Calculated properties

Crystal & Space group & Case & experiment & Method & Remark & Result \\
\hline
tetragonal SnHfSrBaO$_6$ & #84 & - & - & GGA-PBEsol & doubtful & direction-averaged hole mass m$_h$ (harmonic mean) 1.304 m_e \\
tetragonal AlGaSb$_2$ & #115 & - & - & r2SCAN+rVV10 & - & calculated minimum direct band gap 0.905 eV \\
rhombohedral Ni$_2$PtPd & #166 & - & - & GGA-PBE & - & calculated density 12.92 g cm⁻³; average nearest-neighbour interatomic distance 2.632 Å; unit cell dimension a 2.706 Å; unit-cell parameter c 25.46 Å; average distance from the Pd site to its 12 nearest neighbors 2.668 Å \\
Re3SnC & Pm-3m & - & - & GGA-PBEsol & - & ΔE$_f$ 0.5 eV per atom \\
cubic TiSnPb$_2$O$_6$ & #225 & at 3 GPa & - & GGA-PBE & - & volume 13 A^3/atom \\
tetragonal Cu$_2$SiO$_4$ & #141 & - & - & GGA-PBEsol & - & volume 11 A^3/atom \\
monoclinic ReFeS$_4$ & #10 & - & - & PET-OMat-S (machine-learned potential) & - & wavenumber of the lowest-lying optical phonon at the Brillouin zone centre (negative if imaginary) 155.3 cm⁻¹ \\
tetragonal yttrium orthoniobate (YNbO$_4$) & #115 & - & YNbO4 (monoclinic fergusonite, C2/c): band gap = 4.55 eV (powder, UV-vis diffuse reflectance) & HSE06@PBE & - & calculated minimum direct band gap 4.097 eV \\
W3Ni2 & I4/mmm & - & - & EAM (force field) & doubtful: it relaxed to a cell whose proportions differ from the given one's by over 8% & Hill-averaged shear modulus G$_H$ 104.4 GPa; Young's modulus (Voigt–Reuss–Hill average) 268.7 GPa; ν$_H$ 0.287; polycrystalline longitudinal sound velocity 4.743 km s⁻¹; transverse elastic wave velocity in the polycrystal 2.594 km s⁻¹; Debye temperature from elastic wave velocities 354.7 K \\
MnGeCl6 & R3 & - & - & r²SCAN & - & highest spin moment of any atom 4.488 Bohr magnetons \\
rhombohedral Sc$_2$PbTe$_4$ & #166 & - & - & rVV10 & - & elastic tensor component C$_{33}$ 49.32 GPa; elastic tensor component C$_{44}$ 13.92 GPa; ν$_H$ 0.278 \\
HfZrS4 & P2/m & -2% biaxial strain in the (100) plane & - & GGA-PBE & doubtful & effective mass of electrons 0.45 m_e \\